Computed values

| Crystal | Symmetry | Case | Functional | Remark | Result | experiment |
|---|---|---|---|---|---|---|
| ordered Hf0.5Zr0.5NbO4 | No. 25 | ε_biax = -0.5% in the (001) plane | DFT (PBEsol) | - | lattice constant a 3.535 Å; lattice constant b 7.047 Å; lattice constant c 5.078 Å; density 7.660 g/cm³; mean distance to the nearest neighbour 2.042 Å; shortest distance from Nb to its first shell of neighbours 2.011 Å | - |
| InLaO2Se | No. 10 | pressurized to 10 GPa | DFT (PBEsol) | - | volume 17.6 Å³ per atom | - |
| Sn3FeKO8 | No. 8 | - | r2SCAN meta-GGA | - | largest spin moment on one atom 4.140 μB | - |
| Cu3Sr2O5 | No. 71 | ε_biax = -1% in the (100) plane | PET-OMAD-S (machine-learned potential) | - | energy relative to the unstrained cell 2.483 meV/atom; mean in-plane stress, positive in tension -3.280 GPa | - |
| ordered Hf0.5Zr0.5Ge | No. 123 | - | LAK | - | volume 20.7 Å³ per atom | - |
| CuAu-I ordered In0.5Ga0.5As | No. 115 | - | DFT (PBE) | - | volume 26.6 Å³ per atom | - |
| NaSbO2 (sodium antimonite) | No. 99 | ε_biax = +1% in the (110) plane | DFT (PBEsol) | doubtful | lattice constant a 3.917 Å; lattice constant c 3.952 Å; density 4.841 g/cm³ | - |
| Pb2Ta2Ca | No. 129 | - | MACE-MPA-0 (machine-learned potential) | - | lowest optical phonon at the zone centre (negative if imaginary) 38.31 cm⁻¹ | - |
| Ta2Si4C3Ge3 | No. 156 | - | rev-vdW-DF2 | - | density of states within about 0.4 eV of the Fermi level 0.432 states/eV per atom | - |
| Ni3Cu3Sn2 | Pmm2 | +3% biaxial strain in the (100) plane | r2SCAN meta-GGA | - | longest distance from Ni to its first shell of neighbours 2.829 Å; strain normal to the (100) plane -2.612 % | - |
| TaLi2AsO6 | No. 146 | - | DFT (PBEsol) | - | energy of formation -2.19 eV per atom | - |
| InSc3O6 | Cm | - | DFT (PBEsol) | - | calculated smallest direct gap 3.452 eV | - |
| MgAl2S4 (magnesium thioaluminate) | No. 227 | - | PET-OMat-S (machine-learned potential) | - | volume 19.2 Å³ per atom | MgAl2S4 (Pnma): volume 19.10 Å³/atom (diffraction) |
| ordered Sc0.5Ga0.25Al0.25N | No. 8 | ε_biax = -3% in the (001) plane | DFT (PBE) | - | longest distance from N to its first shell of neighbours 2.572 Å; strain normal to the (001) plane 3.345 % | - |
| FeCo3 | Cmmm | +1.5% uniaxial strain along [001] | EAM (force field) | - | volume 11.2 Å³ per atom | - |
| ordered Si0.5Ge0.25Sn0.25 | No. 51 | uniaxially strained by +1.6% along [100] | GFN1-xTB (tight binding) | - | energy relative to the unstrained cell 1.388 meV/atom; uniaxial stress, positive in tension 1.254 GPa | - |
| Ni2CoPtGe2Si2 | No. 6 | - | PET-OMat-S (machine-learned potential) | - | volume 13.6 Å³ per atom | - |
| ordered PbS0.5Se0.5 | No. 129 | uniaxially strained by -1.6% along [001] | CHGNet 0.3.0 (machine-learned potential) | - | volume 28.8 Å³ per atom | - |
| PtCu3 | No. 221 | - | DFT (PBE) | doubtful | mean Fermi velocity 5.985 10⁵ m/s | - |
| W3S5Se | - | sheet, +2.25% uniaxial strain along a shortest lattice vector, other dimensions held | GLLB-SC | - | calculated smallest direct gap 2.127 eV | - |
| WSe3 (tungsten triselenide) | No. 130 | ε_biax = -0.5% in the (001) plane | GFN1-xTB (tight binding) | doubtful: it relaxed to a cell whose proportions differ from the given one's by over 8% | volume 26.1 Å³ per atom | - |
| rock-salt vanadium carbide | - | - | PET-OMat-S (machine-learned potential) | - | bulk modulus 274 GPa | - |
| ordered Mg0.25Zn0.75O | No. 25 | ε_biax = -1% in the (001) plane | HSE06@PBE | - | calculated band gap 3.00 eV | Mg0.25Zn0.75O (alloy, P63mc): band gap 3.83 eV (film, optical absorption) |
| NiI2 | - | sheet | DFT (PBE) | - | ionization potential 5.24 eV | - |
| TaSiC2 | No. 186 | - | PET-MAD-S 1.6 (machine-learned potential) | - | lowest optical phonon at the zone centre (negative if imaginary) 71.19 cm⁻¹ | - |
| FeB-type hafnium monosilicide | - | ε_biax = +1.5% in the (001) plane | DFT (PBEsol) | - | longest distance from Si to its first shell of neighbours 2.887 Å; strain normal to the (001) plane -0.783 % | - |
| GeAs2S2Te2 | No. 8 | - | MACE-MPA-0 (machine-learned potential) | - | lowest optical phonon at the zone centre (negative if imaginary) -177.9 cm⁻¹ | - |
| ordered Ga0.75Al0.25P | No. 160 | pressurized to 3 GPa | r2SCAN+rVV10 | - | mean electron mass 0.39 electron masses | - |
| NiCo3Si8 | No. 221 | uniaxially strained by +0.8% along [001] | GFN1-xTB (tight binding) | - | volume 13.9 Å³ per atom | - |
| Cd2SnBr6 | - | sheet | DFT (PBE) | - | mean distance to the nearest neighbour 2.838 Å; height between the outermost atoms 3.304 Å; lattice constant a 4.144 Å; lattice constant b 21.82 Å; mean distance from the Cd site to its 6 nearest neighbours 2.829 Å | - |
| trigonal selenium | No. 154 | +2% axial strain along [0001] at fixed cross-section | PBE+D3(BJ) | - | energy relative to the unstrained cell 2.343 meV/atom; uniaxial stress, positive in tension 1.986 GPa | - |
| α-zirconium nitride iodide | No. 59 | - | LDA (VWN) | - | mean electron mass 0.40 electron masses | - |